First-principles data

CsCl-type cobalt monosilicide
functional: DFT (LDA)
volume: 10.2 Å³ per atom

cubic BAs (space group F-43m)
functional: GFN1-xTB (tight binding)
volume: 13.1 Å³ per atom
measured: volume 13.63 Å³/atom (diffraction)

Al2InO6Sc (space group No. 146), (11-20)-plane biaxial strain: +2%
functional: RPBE
volume: 10.8 Å³ per atom

simple cubic elemental antimony
functional: DFT (LDA)
volume: 27.9 Å³ per atom
measured: volume 31.55 Å³/atom (diffraction)

As5Ga2In3 (space group No. 119)
functional: DFT-PBE
volume: 27.2 Å³ per atom

Mn4N (space group Pm-3m), -1.2% biaxial strain in the (111) plane
functional: PET-OMat-S (machine-learned potential)
volume: 10.4 Å³ per atom
measured: unstrained Mn4N (Pm-3m): volume 11.57 Å³/atom (diffraction)

YSc2N3 (space group C2/c)
functional: DFT-PBEsol
volume: 12.3 Å³ per atom

GaAlBi2 (space group P3m1), +3% biaxial strain in the (0001) plane
functional: PET-OMAD-S (machine-learned potential)
volume: 33.2 Å³ per atom